Calculated properties

1. TiMnRhGe (F-43m, cubic): DFT-PBEsol (remark: without LO-TO splitting) highest phonon wavenumber at q = 0 (without LO–TO splitting) 261 cm-1
2. GeSiC₂ (R3m, rhombohedral), external pressure of 20 GPa: DFT-PBEsol (remark: without LO-TO splitting) highest phonon wavenumber at q = 0 (without LO–TO splitting) 1005 cm-1
3. zinc-blende SiGe (F-43m), +2.4% biaxial strain in the (110) plane, other dimensions held: Tersoff (force field) (remark: without LO-TO splitting) highest phonon wavenumber at q = 0 (without LO–TO splitting) 427 cm-1 [measured: Si0.5Ge0.5 (diamond-type random alloy, Fd-3m): highest zone-centre phonon = 490 cm⁻¹ (film, 300 K, Raman scattering)]
4. RbNa2BN2 (I4/mmm): DFT (LDA) (remark: without LO-TO splitting) highest phonon wavenumber at q = 0 (without LO–TO splitting) 1702 cm-1
5. cubic antiperovskite Ca₃SnO, uniaxial [111] strain of -1.5%: DFT-r2SCAN (remark: without LO-TO splitting) highest phonon wavenumber at q = 0 (without LO–TO splitting) 305 cm-1
6. LiBSnO₄ (I-4, tetragonal): DFT-PBEsol (remark: without LO-TO splitting) highest phonon wavenumber at q = 0 (without LO–TO splitting) 916 cm-1
7. α-germanium selenide, under biaxial strain of -1% in the (001) plane: r2SCAN+rVV10 (remark: without LO-TO splitting) highest phonon wavenumber at q = 0 (without LO–TO splitting) 238 cm-1 [measured: unstrained GeSe (gamma, hexagonal layered, P63mc): highest zone-centre phonon = 269 cm⁻¹ (Raman spectroscopy)]
8. V₄C₃ (Cmmm, orthorhombic): GFN1-xTB (tight binding) (remark: without LO-TO splitting) highest phonon wavenumber at q = 0 (without LO–TO splitting) 534 cm-1
9. RhPdCuAl (F-43m), +2% biaxial strain in the (111) plane: DFT-PBEsol (remark: without LO-TO splitting) highest phonon wavenumber at q = 0 (without LO–TO splitting) 306 cm-1
10. TaIrTiAl (F-43m, cubic): DFT-r2SCAN (remark: not the ground state; without LO-TO splitting) highest phonon wavenumber at q = 0 (without LO–TO splitting) 318 cm-1
11. C₄O₆ (P2₁/c, monoclinic): SevenNet-0+D3(BJ) (machine-learned potential) (remark: doubtful: it relaxed to a cell whose proportions differ from the given one's by over 8%; without LO-TO splitting) highest phonon wavenumber at q = 0 (without LO–TO splitting) 1992 cm-1
12. CdHgSeTe (Pm, monoclinic), uniaxial [001] strain of +0.8%: N12 (remark: without LO-TO splitting) highest phonon wavenumber at q = 0 (without LO–TO splitting) 164 cm-1